Calculated properties

orthorhombic hafnium ruthenium nitride (HfRuN2) (Pmma, orthorhombic) was studied in DFT (PBEsol), where its cell volume per atom equals 10.5 A^3/atom.
Within PET-OMat-S (machine-learned potential), EuAgSn3 (I4mm) is found to have a cell volume per atom of 28.3 A^3/atom.
Within HSE06 hybrid DFT, tetragonal Ru2LaSi2N (I4/mmm, tetragonal) is found to have a cell volume per atom of 15.8 A^3/atom.
AlGaTe3 (Cc) (-2% biaxial strain in the (100) plane) was studied in r2SCAN meta-GGA, where its cell volume per atom equals 31.5 A^3/atom.
MnNiO2 (Cmmm) (at 8 GPa) was studied in r2SCAN meta-GGA, where its cell volume per atom equals 9.6 A^3/atom.
Y2PdTe (R3m) was studied in r2SCAN meta-GGA, where its cell volume per atom equals 27.4 A^3/atom.
Within r2SCAN meta-GGA, TaRuRhNi (Pmmm) is found to have a cell volume per atom of 13.7 A^3/atom.
trigonal In3NPAs (P3m1, trigonal) (P = 4 GPa) was studied in r2SCAN meta-GGA, where its cell volume per atom equals 21.9 A^3/atom.
Ti2V3Mn (R-3m) was studied in r²SCAN+rVV10, where its cell volume per atom equals 14.0 A^3/atom.
Measurements on VPO5 (Pnma) find a volume of 11.87 Å³/atom (diffraction). tetragonal VPO5 (P4/nmm, tetragonal) was studied in BEEF-vdW, where its cell volume per atom equals 12.8 A^3/atom.
cubic scandium copper oxide (Sc3CuO) (Pm-3m, cubic) was studied in r²SCAN+rVV10, where its cell volume per atom equals 16.0 A^3/atom.
double perovskite ScBa2SbO6 ((001) in-plane biaxial strain of +1.5%) was studied in r2SCAN meta-GGA, where its cell volume per atom equals 14.2 A^3/atom.
orthorhombic Al2GaBP4 (Amm2, orthorhombic) was studied in PET-OMAD-S (machine-learned potential), where its cell volume per atom equals 18.0 A^3/atom.
Within r2SCAN meta-GGA, cubic chromium selenide (CrSe2) (Pa-3, cubic) is found to have a cell volume per atom of 19.1 A^3/atom.
HfTi3Mo2Pt2 (I4mm) (-1.2% biaxial strain in the (110) plane) was studied in DFT (PBEsol), where its cell volume per atom equals 15.7 A^3/atom.
monoclinic Zn4MgSe3Te2 (Cm, monoclinic) ((001) in-plane biaxial strain of +1%) was studied in PET-MAD-S 1.6 (machine-learned potential), where its cell volume per atom equals 26.0 A^3/atom.
rhombohedral scandium indium oxide (ScInO) (R-3m, rhombohedral) was studied in r2SCAN meta-GGA, where its cell volume per atom equals 17.6 A^3/atom.
As measured, ZrGeO4 (I41/a) has a volume of 10.41 Å³/atom (diffraction). ZrGeO4 (Cmmm) was studied in vdW-DF-cx, where its cell volume per atom equals 11.4 A^3/atom.
Within HSE06 hybrid DFT, In2NP (P3m1) (+1.5% biaxial strain in the (0001) plane) is found to have a cell volume per atom of 20.6 A^3/atom.
tetragonal mercury cadmium zinc oxide (Hg2CdZnO4) (I-42m, tetragonal) was studied in HSE06 hybrid DFT, where its cell volume per atom equals 15.7 A^3/atom.
Within vdW-DF3-opt2, tetragonal cesium palladium hydride (Cs2PdH2) (I4/mmm, tetragonal) is found to have a cell volume per atom of 25.8 A^3/atom.
Within r2SCAN meta-GGA, TaTiMo2P4 (Pmm2) is found to have a cell volume per atom of 14.9 A^3/atom.
Within HSE06 hybrid DFT, trigonal rubidium cadmium bismuth iodide (RbCdBiI6) (P312, trigonal) (P = 1.5 GPa) is found to have a cell volume per atom of 43.1 A^3/atom.
Within MACE-MPA-0 (machine-learned potential), orthorhombic intermetallic Y2Ir2Cu (Immm, orthorhombic) is found to have a cell volume per atom of 19.9 A^3/atom.